Simulation summary

Crystal & Symmetry & System & Theory & Result & measured \\
\hline
Ag$_2$GaBTeSe$_3$ & P1 & - & HSE06 & computed band gap E$_g$ 1.79 eV & - \\
GaAl$_2$N$_3$ & P6$_3$mc & (0001)-plane biaxial strain: -1% & HSE06 & computed band gap E$_g$ 4.63 eV & GaAl2N3 (alloy, P63mc): band gap = 4.87 eV (film, optical transmittance and reflectance) \\
ordered Cs$_{0.5}$Na$_{0.5}$MgAs & P4mm & - & r2SCAN & density 3.363 g/cm^3; average nearest-neighbour interatomic distance 2.937 angstrom; a-axis lattice constant 4.477 angstrom; c-axis length 8.727 angstrom; Cs-site bond length averaged over the 13 nearest neighbours 4.021 angstrom & - \\
TaPt$_8$ & I4/mmm & uniaxial strain ∥ [100]: -0.8% & PET-OMat-S (machine-learned potential) & V/N 15.7 A^3/atom & - \\